Calculated properties

Experimentally, CuInSeS (I-42d) has a band gap of 1.25 eV (powder, diffuse reflectance). According to HISS, CuInSeS (P1) (P1 order with 58% unlike pairs) has a calculated band gap of 0.7 eV.

At the PBEsol+SOC level, cobalt gold nitride (Co3AuN) (No. 115) (remark: not the ground state) shows a magnetic moment of 0.0 μB/atom.

According to PBEsol+DMFT, MnCo2Al5 (I4/mmm) has a largest lasting moment of a d shell in the paramagnet of 1.971 μB and a largest instantaneous moment of a d shell of 2.568 μB.

At the DFT-LDA level, MgCuS2 (P3m1) shows a volume of 19 Å³/atom.

According to DFT (PBEsol), Ni<sub>2</sub>Fe<sub>2</sub>Co<sub>2</sub>Pd (Pm) (ordering with Pm symmetry, 42% of pairs unlike) has a density of 9.467 g/cm³, a mean distance to the nearest neighbour of 2.471 Å, a lattice constant a of 4.364 Å, a lattice constant b of 2.545 Å, a lattice constant c of 14.41 Å and a β of the conventional cell of 96.33 °.

According to DFT (PBEsol), ZrWGe (P4/nmm) has a volume of 17 Å³/atom.

At the r2SCAN+D3(BJ) level, C14H14N4O6 (P-1) (+2.4% uniaxial strain along [010], other dimensions held) shows an electron effective mass of 4.93 m_e.

At the PBE0 level, Cd<sub>2</sub>LuSbO<sub>6</sub> (C2/m) shows an onset of strong absorption (10 per μm) of 4.959 eV, a reflectance at 589 nm of 10.34 %, a refractive index at 589 nm of 1.948, an extinction coefficient at 589 nm of 0.000, a refractive index at 193 nm of 2.223 and an extinction coefficient at 193 nm of 0.338.

According to PET-MAD-S 1.6 (machine-learned potential), LuCuCdAs<sub>2</sub> (P3m1) has a shear modulus (Hill average) of 25.02 GPa, a Young's modulus (Hill average) of 66.66 GPa, an elastic constant C11 of 123.7 GPa, an elastic constant C12 of 27.71 GPa, an elastic constant C13 of 46.19 GPa and an elastic constant C33 of 108.7 GPa.

According to HSE06 hybrid DFT, Cd<sub>4</sub>HgTe<sub>2</sub>Se<sub>3</sub> (Cm) (biaxially strained by +3% in the (100) plane) has a calculated smallest direct gap of 0.364 eV.

According to DFT (PBEsol), TaIr3O8 (R-3) has an elastic constant C33 of 387.4 GPa, an elastic constant C44 of 149.1 GPa, a Poisson's ratio (Hill average) of 0.332, a longitudinal speed of sound in a polycrystal of 6.201 km/s, a transverse speed of sound in a polycrystal of 3.107 km/s and an elastic Debye temperature of 483.8 K.

In experiments on unstrained ZnO (P63mc), the band gap is 3.2 eV (300 K). According to PBEsol+D3, rock-salt zinc(II) oxide (Fm-3m) (-1.5% [001] uniaxial strain) has a calculated smallest direct gap of 2.203 eV.

At the DFT-LDA level, Li<sub>3</sub>AgLu<sub>4</sub>S<sub>8</sub> (P-3m1) shows a volume of 19 Å³/atom.

At the HSE06 hybrid DFT level, Hf2MnRh (P4/mmm) shows a calculated band gap of 0.0 eV.

According to PET-OMat-S (machine-learned potential), Cu<sub>5</sub>Al<sub>2</sub> (I4/mmm) (pressurized to 2.5 GPa) has a volume of 12 Å³/atom.

At the PET-OMat-S (machine-learned potential) level, Co2Ni2AlSn (Pmc21) shows a volume of 13 Å³/atom.

At the DFT-LDA level, NpPd<sub>2</sub>Si<sub>2</sub> (I4/mmm) (biaxially strained by +2.4% in the (110) plane) (remark: not the ground state) shows a magnetic moment of 0.7 μB/atom.

At the r2SCAN meta-GGA level, Ru3GaGe2 (P6/mmm) (P6/mmm order with 30% unlike pairs) shows a density of 8.612 g/cm³, a mean distance to the nearest neighbour of 2.545 Å, a lattice constant a of 5.345 Å and a lattice constant c of 8.076 Å.

According to r2SCAN meta-GGA, Sc<sub>2</sub>PtCu<sub>2</sub> (I4/mmm) (remark: doubtful: the k-mesh, or the interpolation on it, may be too coarse) has a lattice constant a of 3.321 Å and a lattice constant c of 14.52 Å.

According to PET-OMat-S (machine-learned potential), Fe<sub>4</sub>PtNi (P6/mmm) (biaxially strained by +1% in the (0001) plane) has a volume of 11 Å³/atom.

According to DFT-LDA, Au<sub>2</sub>GeS<sub>3</sub> (Imm2) has a density of states within about 0.2 eV of the Fermi level of 0.267 states/eV per atom.

At the PET-OMat-S (machine-learned potential) level, RbTaBr3 (P63/mmc) shows a bulk modulus of 16 GPa.

According to WC, RaAgSF (P4/nmm) (+3% [001] uniaxial strain) has a hole mass (harmonic mean over directions) of 0.671 m_e.

According to r2SCAN meta-GGA, Rb2KAg3Sb2 (R-3m) (-2% biaxial strain in the (10-10) plane) (remark: doubtful) has an electron effective mass of 0.36 m_e.

At the DFT (PBEsol) level, Ca<sub>2</sub>AuZn<sub>2</sub>Sb<sub>3</sub> (P6<sub>3</sub>/mmc) (pressurized to 0.5 GPa) shows a lattice constant a of 4.528 Å, a lattice constant c of 22.39 Å, a density of 6.460 g/cm³, a mean distance to the nearest neighbour of 2.807 Å and a mean distance from the Ca site to its 12 nearest neighbours of 3.367 Å.

According to SevenNet-0 (machine-learned potential), TiPtNiCd (I-4m2) (remark: doubtful: it relaxed to a cell whose proportions differ from the given one's by over 8%) has a lowest optical phonon at the zone centre (negative if imaginary) of 53.46 cm⁻¹.

At the DFT (PBEsol) level, Zr2Ir3CuSi4 (P-4m2) shows an elastic constant C33 of 253.3 GPa, an elastic constant C44 of 71.36 GPa, a Poisson's ratio (Hill average) of 0.403, a longitudinal speed of sound in a polycrystal of 5.058 km/s, a transverse speed of sound in a polycrystal of 2.043 km/s and an elastic Debye temperature of 277.1 K.

According to WC, Ge<sub>6</sub>Si<sub>5</sub>C<sub>5</sub> (Cm) (remark: doubtful: it includes the strain energy of another functional's geometry) has a formation energy of 0.5 eV/atom.

At the HSE06+D3 level, C3H5NS2 (P-1) (at 1.5 GPa) shows an electron effective mass of 2.69 m_e.

According to HSE06 hybrid DFT, Ag<sub>2</sub>ZnBr<sub>2</sub>I<sub>2</sub> (P1) has a calculated smallest direct gap of 3.200 eV, a shear modulus (Hill average) of 5.98 GPa, a Young's modulus (Hill average) of 15.52 GPa, a Poisson's ratio (Hill average) of 0.298, a longitudinal speed of sound in a polycrystal of 2.083 km/s and a transverse speed of sound in a polycrystal of 1.117 km/s.

According to r2SCAN meta-GGA, ordered InP<sub>0.8</sub>Sb<sub>0.2</sub> (I-4m2) (-1.5% [001] uniaxial strain) has an energy relative to the unstrained cell of 1.053 meV/atom and a uniaxial stress, positive in tension of -0.796 GPa.

At the DFT (PBEsol) level, ScPdGa (P6<sub>3</sub>/mmc) (remark: without LO-TO splitting) shows a highest zone-center phonon of 275 cm-1.